First-principles data

At the PBE0 level, monoclinic Ba4PbSeI2 [P2/m] shows a theoretical maximum gap around the Fermi energy of 0.831 eV and a theoretical E_LUMO − E_HOMO of 0.831 eV.
At the PBEsol level, Se substituting for N (site 1 of 2) in Ti8N3O [C2/m] (1 in 9) shows a ΔE_sub of 3.97 eV.
At the PBEsol level, a (110) slab of tetragonal CrFe2Al [P4/mmm] (t_film = 5.9 Å) (remark: doubtful) shows a density of states within about 0.2 eV of the Fermi energy of 1.030 states/eV per atom, a spin polarisation in the vicinity of the Fermi level of -49.74 % and a maximum site-projected spin moment of 1.014 μB.
At the HSE06 level, the neutral hydrogen interstitial (H_i) in hexagonal Y7Pt3 [P6_3mc] (40-atom supercell) (remark: doubtful: the cells may differ in a second way, such as a distortion that only some of them made, so their differences needn't come from the stated change) shows a density of states within about 0.4 eV of the Fermi energy of 0.997 states/eV per atom.
According to SevenNet-l3i5 (machine-learned potential), rocksalt hafnium(III) nitride [Fm-3m] has an average volume per atom of 11.7 Å3/atom. When HfN (Fm-3m) is measured, the volume is 11.53 Å³/atom (diffraction).
According to PBEsol, a neutral Sb interstitial in Ba5Sb3 [P63/mcm] (32-atom cell, Sb-rich) has an E_form of -1.27 eV.
According to GW (G0W0@r²SCAN), a (001) slab of triclinic W2RuSe4 [P-1] (t_film = 13.4 Å) has a theoretical VBM–CBM gap of 1.05 eV.
According to GAM, the (110) surface of Nb8W [I4/mmm] (20.8 Å film) has a theoretical VBM–CBM gap of 0.00 eV.
According to PBEsol, a cobalt-for-iron substitution (Co_Fe) in tetragonal V5MoFe2 [I4/mmm] (25% Co substitution) has a density of states within about 0.4 eV of the Fermi energy of 0.897 states/eV per atom, a spin polarisation in the vicinity of the Fermi level of 2.73 %, a total spin moment per cell of 0.332 μB and a maximum site-projected spin moment of 0.280 μB.
According to HSE06+D3(BJ), monoclinic USeO5 [P2_1/m] has a theoretical direct band gap of 4.130 eV.
At the r2SCAN level, a (110) slab of tetragonal Ta5Ru [P4/mmm] (t_film = 11.3 Å) shows a vacuum work function of 4.64 eV.
At the HSE06 level, orthorhombic InGaAl6P4As4 [Imm2] shows a mean interatomic distance between gallium and its 4 nearest neighbouring atoms of 2.426 angstrom.
At the LDA level, a (100) slab of tetragonal Co2AgCu [I4/mmm] (t_film = 8.9 Å) shows a vacuum work function of 4.88 eV.
According to PBEsol, orthorhombic MnFeCo20Ni2 [Amm2] (remark: doubtful) has a ΔH_f of 0.01 eV/atom.
According to DD-r²SCANH, an antimony-for-silicon substitution (Sb_Si) (site 1 of 2) in two-layer pseudowollastonite (monocalcium silicate) (substitution level 1/6) has a theoretical maximum gap around the Fermi energy of 4.295 eV, a theoretical E_LUMO − E_HOMO of 4.295 eV, a total spin moment per cell of 1 μB and a maximum site-projected spin moment of 0.286 μB.
According to r2SCAN, tetragonal BaIn4Bi2 [P4_2/mnm] has an a-axis length of 9.328 angstrom, a cell length c of 5.261 angstrom, a crystal density of 7.362 g/cm3, a mean NN distance of 3.235 angstrom and a shortest interatomic contact of 3.137 angstrom.